Benchmark for C3H12BiCl3N6S3 (Cc)

Volume. Calculations give 13.33 Å³/atom with r2SCAN+rVV10. In the lab it is 14.00 Å³/atom (301 K, diffraction).